DFT results

DFT (LDA) run on NiSn8Sb (space group C222) (remark: doubtful) finished: DOS within ~0.2 eV of EF = 0.514 states/eV per atom
DFT (PBE) run on BaPtAl (space group P-6m2) finished: volume = 27.7 Å3/atom
DFT (PBE) run on Cs2WF4Cl2 (space group P4/mmm) finished: theoretical density = 4.540 g/cm^3, avg. NN distance rNN = 2.524 Å, unit-cell edge length a = 4.258 Å, lattice constant c = 12.03 Å, mean Cs-site bond distance (CN = 8) = 3.332 Å
GFN1-xTB (tight binding) run on hexagonal BN finished: volume = 9.2 Å3/atom [experiment: volume 9.04 Å³/atom (diffraction)]
PET-OMAD-S+D3(BJ) (machine-learned potential) run on CuPt-ordered GaP0.5As0.5, fixed Al2PAs cell (remark: without LO-TO splitting) finished: highest Γ-point phonon frequency = 353 1/cm
DFT (PBEsol) run on LiIn7 (space group P-6m2) (remark: doubtful) finished: avg. NN distance rNN = 3.153 Å
DFT (PBE) run on LaYNb2O8 (space group C2) finished: E_f = -3.15 eV/atom
DFT (PBE) run on Hg2PF (space group R3m), external pressure of 6 GPa finished: DOS within ~0.2 eV of EF = 0.161 states/eV per atom
SevenNet-0 (machine-learned potential) run on KCuVN2 (space group P-4m2), uniaxial strain ∥ [110]: -2% finished: E(ε) − E(0) = 2.666 meV per atom, applied uniaxial stress (σ > 0 for tension) = -2.844 GPa
rVV10 run on Ga2AlN3 (space group P3m1) finished: volume = 11.6 Å3/atom
DFT (LDA) run on Ba4Y2ScInSe10 (space group Cm) (remark: doubtful: it includes the strain energy of another functional's geometry) finished: E_f = -1.79 eV/atom
SCAN run on Li3As (space group P63/mmc) finished: calculated band gap = 1.03 eV